Compound  Space group  System  lab value  Functional  Remark  Result
GaLiTe2  I4/mcm  -  -  BEEF-vdW  -  density of states within about 0.2 eV of the Fermi level 0.071 states/eV per atom
Si4Ge3Sn  Cm  -  -  DFT (r2SCAN)  without LO-TO splitting  highest zone-center phonon 500 cm⁻¹
ZnLiRbF6  P312  +1.5% uniaxial strain along [0001]  -  LAK  doubtful: the average over energy may be far from the value at the Fermi level itself, and can even change the other way  density of states within about 0.2 eV of the Fermi level 1.130 states/eV per atom
ferroelectric NbLiO3  -  +2% biaxial strain in the (0001) plane  unstrained NbLiO3 (R3c): electronic permittivity = 4.5 (single crystal, at 1060 nm, square of refractive index at 1.06 um), refractive index = 2.29 (at 600 nm), size of the birefringence = 0.086 (single crystal, at 633 nm)  DFT (r2SCAN)  -  lowest optical phonon at the zone centre (negative if imaginary) 145.6 cm⁻¹; mean electronic relative permittivity 4.859; long-wavelength refractive index (mean over directions) 2.204; birefringence (extraordinary less ordinary index) -0.088
ZrTa3B4  Pmm2  -  -  PET-OMat-S (machine-learned potential)  -  bulk modulus 247 GPa
Ni2Nb  Fd-3m  -  -  DFT-LDA  -  density of states within about 0.2 eV of the Fermi level 1.671 states/eV per atom
FeMnB2  Amm2  +1.5% biaxial strain in the (001) plane  unstrained FeMnB2 (alloy, Pnma): saturation moment per atom = 0.6816 μB (magnetometry)  DFT-LDA  -  magnetic moment 0.81 μB per atom
TiZr2Mg  P4/mmm  -  -  hybrid DFT (HSE06)  doubtful: it includes the strain energy of another functional's geometry  formation energy 0.01 eV per atom